With BLYP, we obtain for Ta4CN3 in P2/m, no. 10 an enthalpy of formation of -1.06 eV/atom.
With r2SCAN, we obtain for Ba3SrN4Br2 in P1, no. 1 an enthalpy of formation of -1.34 eV/atom.
With PET-OMAD-S (machine-learned potential), we obtain for CuAuSn in F-43m (remark: without LO-TO splitting) a highest Γ-point phonon frequency of 188 cm^-1.
With PBEsol+DMFT, we obtain for Co4Zn in I4/m, no. 87 (pressurized to 8 GPa) a largest screened d-shell local moment in the paramagnetic phase of 0.708 μB, a max. d-shell μ_inst of 1.558 μB and a quasiparticle mass enhancement of 2.202.
Calculations on WMoSiGe3 in Cm (+0.5% uniaxial strain along [100]) with SCAN yield a DOS near E_F (about ±0.2 eV) of 0.140 states/eV per atom.
Calculations on MgBeHg2S4 in I-42m, no. 121 with r2SCANh yield an average volume per atom of 21.6 Å^3/atom.
Calculations on BiGaSO6 in P312 with r2SCAN+D3(BJ) (remark: without LO-TO splitting) yield a highest Γ-point phonon frequency of 761 cm^-1.
Calculations on Ga3N2As in P3m1 (+2% biaxial strain in the (10-10) plane) with PBEsol yield a DOS near E_F (about ±0.4 eV) of 0.174 states/eV per atom and a half-trace of the in-plane stress tensor (compression negative) of 4.124 GPa.
With r2SCAN, we obtain for In3P2As in Pmn21 an enthalpy of formation of -0.38 eV/atom.
Calculations on AlAs (under biaxial strain of +1% in the (111) plane) with GFN1-xTB (tight binding) yield an average volume per atom of 22.0 Å^3/atom. In experiments on unstrained AlAs (F-43m), the volume is 22.67 Å³/atom (diffraction).
Calculations on BAl2P3 in Immm with r2SCAN yield a density ρ of 3.088 g/cm3, an average nearest-neighbor distance of 2.328 Å, an a-axis length of 3.242 Å, a b lattice parameter of 4.937 Å, a lattice parameter c of 10.60 Å and an average B-site bond length (6 nearest neighbors) of 2.290 Å.
With LDA, we obtain for NaAlPH in P63mc, no. 186 (pressurized to 5 GPa) an average volume per atom of 14.9 Å^3/atom.
With HISS+SOC, we obtain for BeO in Fm-3m an average volume per atom of 5.8 Å^3/atom. Experiment gives BeO (P63mc) a volume of 6.90 Å³/atom (diffraction).
Calculations on MgLi2SnTe4 in I-4, no. 82 with r2SCAN yield an average volume per atom of 33.1 Å^3/atom.
With PET-OMAD-S (machine-learned potential), we obtain for BaPd2Au in R-3m, no. 166 an arithmetic mean of the Voigt and Reuss shear moduli of 22.86 GPa, a Young's modulus (Voigt–Reuss–Hill average) of 60.28 GPa, an elastic modulus C11 of 147.6 GPa, an elastic modulus C12 of 50.77 GPa, an elastic modulus C13 of 10.61 GPa and an elastic modulus C33 of 88.41 GPa.
With r2SCAN, we obtain for Mg2Sc6NO in Fm-3m, no. 225 (remark: doubtful) a resistivity ρ at 300 K of 28.4 uOhm cm.
With HSE06, we obtain for CsN3 in R-3m, no. 166 a density ρ of 2.577 g/cm3, an average nearest-neighbor distance of 1.688 Å, an a-axis length of 4.794 Å, a lattice parameter c of 16.99 Å and an average Cs-site bond length (6 nearest neighbors) of 3.226 Å. When CsN3 (I4/mcm) is measured, the density is 3.5 g/cm³ (approximate).
With rSCAN, we obtain for NbTiCN in R3m, no. 160 (pressurized to 7.5 GPa) an average volume per atom of 10.2 Å^3/atom.
Calculations on Ta2NbTiS8 in Pmm2 with LDA yield a magnetic moment per atom of 0.00 μB/atom.
Calculations on Cs4IF3 in Pm-3m, no. 221 with r2SCAN yield a m_e* of 0.46 m_e.
Calculations on Si3CSn2 in Imm2, no. 44 with HSE03 yield an average volume per atom of 20.6 Å^3/atom.
With HSE06, we obtain for MgBe2ZnS4 in P-42m, no. 111 (under biaxial strain of +2% in the (001) plane) a calculated energy gap of 4.20 eV.
With PBEsol, we obtain for CsKAg2O4 in C2, no. 5 an arithmetic mean of the Voigt and Reuss shear moduli of 9.60 GPa, a Young's modulus (Voigt–Reuss–Hill average) of 25.28 GPa, a highest Γ-point phonon frequency of the simulation cell of 588.2 cm^-1, a formation energy referenced to the C2/c phases of CsAgO2 and KAgO2 of 15.70 meV atom⁻¹, a ν_VRH of 0.316 and a polycrystalline longitudinal sound velocity of 2.919 km/s.
Calculations on LaIr2B2N in I4/mmm, no. 139 (+0.8% uniaxial deformation along [001]) with optB88-vdW yield an average volume per atom of 13.1 Å^3/atom.